Simulation summary

At the PBEsol+D3 level, cubic HgCsCl3 (-1.5% uniaxial deformation along [110]) (remark: without LO-TO splitting) shows a maximum zone-center phonon frequency (no LO-TO splitting) of 250 1/cm.
At the GFN1-xTB (tight binding) level, SnSi3Ge4 (P3m1) (+1% biaxial strain in the (11-20) plane, other dimensions held) shows an electronic density of states near the Fermi level (within about 0.2 eV) of 0.052 states/eV per atom, a ΔE vs. the undeformed cell of 2.341 meV atom⁻¹ and a mean in-plane normal stress in the tension-positive convention of 1.544 GPa.
According to PBE, AlGa2InP4 (Cm) (biaxial ε_∥ = -2%, (010) plane) has a longest center-to-vertex distance in the P coordination polyhedron of 2.533 angstrom and a strain perpendicular to the (010) plane of 1.257 %.
At the r2SCAN level, NiPtSi2 (Pmc21) (-2.25% (001) biaxial strain, out-of-plane dimension fixed) shows a N(E_F) of 0.204 states/eV per atom, a ΔE vs. the undeformed cell of 19.17 meV atom⁻¹ and a mean in-plane normal stress in the tension-positive convention of -10.84 GPa.
At the r2SCAN+D3(BJ) level, orthorhombic WTe2 (uniaxial strain ∥ [010]: +2%, transverse dimensions constant) shows an electronic density of states near the Fermi level (within about 0.4 eV) of 0.244 states/eV per atom, a ΔE vs. the undeformed cell of 5.525 meV atom⁻¹ and a uniaxial stress (+ tensile, − compressive) of 3.269 GPa.
According to PBE, Ga5PSb4 (R3m) has a ρ of 5.118 g/cm³, a mean nearest-neighbour distance of 2.593 angstrom, a cell length a of 4.302 angstrom, a unit-cell parameter c of 52.63 angstrom and a Ga-site bond length averaged over the 4 nearest neighbours of 2.635 angstrom.
According to SevenNet-0 (machine-learned potential), SrScCu10 (P6/mmm) has a bulk modulus B of 103 GPa.
According to vdW-DF, NbPF (Cmmm) (-2.4% uniaxial deformation along [010]) has an electronic density of states near the Fermi level (within about 0.2 eV) of 0.465 states/eV per atom.
At the PBE+D3 level, Cd6Te5Se (P31m) (+2.4% biaxial strain in the (0001) plane) shows a hole conductivity effective mass (directional harmonic mean) of 0.140 m₀.
According to r2SCAN, WFe2Pb3O9 (P-3m1) has a largest single-site spin moment (m_max) of 4.050 μB.
At the PBE level, NiMnF4 (Cmmm) (remark: without LO-TO splitting) shows a maximum zone-center phonon frequency (no LO-TO splitting) of 423 1/cm.
According to PBE+U, NaLaVO4 (P4/nmm) has an average volume per atom of 13.3 Å³/atom.
At the PBEsol level, PbSi2Ge3 (P3m1) (on the lattice of SnSi2Ge3) shows a theoretical energy band gap of 0.00 eV.
At the r2SCANh level, AlInCu2Se4 (I-4) (+3% uniaxial deformation along [100]) shows a theoretical E_g^dir of 1.313 eV.
At the GFN1-xTB (tight binding) level, rock-salt TiC shows a bulk modulus B of 273 GPa. In the lab, it shows a bulk modulus of 242.2 GPa (rock-salt).
According to PET-MAD-S 1.6 (machine-learned potential), MgV2O6 (C2/m) (at 4 GPa) has an average volume per atom of 10.6 Å³/atom. Experiment gives MgV2O6 (C2/m) at ambient pressure a volume of 11.28 Å³/atom (diffraction).
According to PBEsol, Co12NbTi3 (Cmmm) (biaxial ε_∥ = -0.75%, (010) plane) has an average volume per atom of 11.0 Å³/atom.
At the PBE level, NaLaTi2O6 (Amm2) shows a ΔH_f of -3.04 eV atom⁻¹.
According to r2SCAN+D3(BJ), a two-dimensional structure of SnSSe (ε_biax = +3% in plane) (remark: doubtful) has an ionization energy of 6.67 eV.
At the PET-OMAD-S+D3(BJ) (machine-learned potential) level, ε-InSe (P-6m2) (-2.4% biaxial strain in the (0001) plane) shows a lowest Γ-point phonon frequency excluding acoustic modes (imaginary reported as negative) of 12.44 1/cm.
At the MACE-MPA-0 (machine-learned potential) level, Ti2Si3C5 (P3m1) shows a lowest Γ-point phonon frequency excluding acoustic modes (imaginary reported as negative) of 94.93 1/cm.
At the PET-OMat-S (machine-learned potential) level, NbZr2CN2 (I4mm) shows a VRH shear modulus G of 144.9 GPa, an E_VRH of 363.1 GPa, an elastic tensor component C11 of 428.2 GPa, an elastic tensor component C12 of 192.4 GPa, an elastic tensor component C13 of 122.8 GPa and an elastic tensor component C33 of 473.5 GPa.
According to rigid-ion Morse (force field), TiSi3O8 (P3m1) (+1.2% uniaxial strain along [1-100]) has a ΔE vs. the undeformed cell of 0.979 meV atom⁻¹ and a uniaxial stress (+ tensile, − compressive) of 1.428 GPa.
At the r2SCAN level, Hg5S4Se (I-4m2) shows a ρ of 7.484 g/cm³, a mean nearest-neighbour distance of 2.585 angstrom, a cell length a of 4.240 angstrom, a unit-cell parameter c of 29.87 angstrom and a Hg-site bond length averaged over the 4 nearest neighbours of 2.594 angstrom.
According to PBEsol, GaAl2N3 (P3m1) (+1.5% biaxial strain in the (10-10) plane, other dimensions held) has a ΔE vs. the undeformed cell of 7.012 meV atom⁻¹ and a mean in-plane normal stress in the tension-positive convention of 6.904 GPa.
According to PBE, Ti5Nb2N7 (C2/m) has a cell length a of 10.06 angstrom, a lattice parameter b of 3.034 angstrom, a unit-cell parameter c of 9.160 angstrom, a ρ of 6.238 g/cm³, a mean nearest-neighbour distance of 2.125 angstrom and a lattice angle β of the conventional cell of 95.31 degrees.
According to PBE, MnCdTe2 (P4/mmm) (remark: not the ground state) has a ρ of 6.540 g/cm³, a mean nearest-neighbour distance of 2.986 angstrom, a cell length a of 4.222 angstrom, a unit-cell parameter c of 6.018 angstrom and a shortest interatomic distance involving Cd of 2.986 angstrom.
According to PBEsol, ScYAl2N4 (P2/m) has a lowest Γ-point phonon frequency excluding acoustic modes (imaginary reported as negative) of 120.9 1/cm.
At the r2SCAN+D3(BJ)-ATM level, VGaMg2P4 (I-4) (biaxial ε_∥ = -1%, (100) plane) shows a ΔE vs. the undeformed cell of 1.000 meV atom⁻¹ and a mean in-plane normal stress in the tension-positive convention of -0.734 GPa.
According to GFN1-xTB (tight binding), SnSi5 (P21/m) (biaxial ε_∥ = -2%, (001) plane) has a ΔE vs. the undeformed cell of 8.691 meV atom⁻¹ and a mean in-plane normal stress in the tension-positive convention of -2.950 GPa.
According to CHGNet 0.3.0 (machine-learned potential), NiTiLa2O6 (P4/mmm) has a bulk modulus B of 164 GPa.
According to vdW-DF2, WTaCN (P-6) (remark: doubtful: it includes the strain energy of another functional's geometry) has a ΔH_f of -0.48 eV atom⁻¹.